First-principles data

With rVV10, we obtain for C<sub>6</sub>Cl<sub>2</sub>N<sub>2</sub>S<sub>4</sub> [P2<sub>1</sub>/c] (at 4 GPa) a calculated smallest direct gap of 0.664 eV.
Calculations on Sc2ZrPd [P4/mmm] with r²SCAN yield a volume of 20.8 Å³/atom.
With WC, we obtain for CuW [Pmma] a density of states within about 0.2 eV of the Fermi level of 0.606 states/eV per atom and a mean Fermi velocity of 4.610 10⁵ m/s.
Calculations on silver indium ditelluride [Amm2] with r²SCAN yield a density of states within about 0.4 eV of the Fermi level of 0.174 states/eV per atom.
With r²SCAN, we obtain for M'-lutetium orthotantalate [P2/c] (-1.5% biaxial strain in the (010) plane) a calculated band gap of 4.58 eV.
Calculations on GeSi<sub>7</sub>C<sub>2</sub> [R3m] (-1% biaxial strain in the (11-20) plane) with r²SCAN yield a strain normal to the (11-20) plane of 0.550 %.
With optB88-vdW, we obtain for 1T-niobium(IV) telluride (-0.8% uniaxial strain along [11-20]) a volume of 28.6 Å³/atom. Experimentally, unstrained NbTe2 (C2/m) has a volume of 26.20 Å³/atom (diffraction).
Calculations on V4GaC2As [P-6m2] with r²SCAN yield a density of states within about 0.2 eV of the Fermi level of 0.531 states/eV per atom, a shear modulus (Hill average) of 127.5 GPa, a Young's modulus (Hill average) of 314.4 GPa, an elastic constant C11 of 338.0 GPa, an elastic constant C12 of 96.70 GPa and an elastic constant C13 of 143.9 GPa.
Calculations on H<sub>8</sub>Co<sub>3</sub>P<sub>2</sub>O<sub>12</sub> [P2<sub>1</sub>/c] with GGA-PBEsol yield a shear modulus (Hill average) of 36.79 GPa, a Young's modulus (Hill average) of 94.89 GPa, a largest spin moment on one atom of 2.557 μB, a Poisson's ratio (Hill average) of 0.290, a longitudinal speed of sound in a polycrystal of 6.005 km/s and a transverse speed of sound in a polycrystal of 3.267 km/s.
Calculations on Al<sub>3</sub>Co<sub>6</sub>Y<sub>2</sub>B [P-6m2] (-3% uniaxial strain along [0001], other dimensions held) with HSE (remark: doubtful) yield a spin polarisation near the Fermi level of 54.65 %, an energy relative to the unstrained cell of 8.306 meV/atom and a uniaxial stress, positive in tension of -5.616 GPa.
With SOGGA, we obtain for La2ScAlO6 [P-6m2] a mean electron effective mass of 0.56 m_e.
With r²SCAN, we obtain for AgLiSc<sub>2</sub>Te<sub>4</sub> [Ima2] a hole mass (harmonic mean over directions) of 0.465 m_e.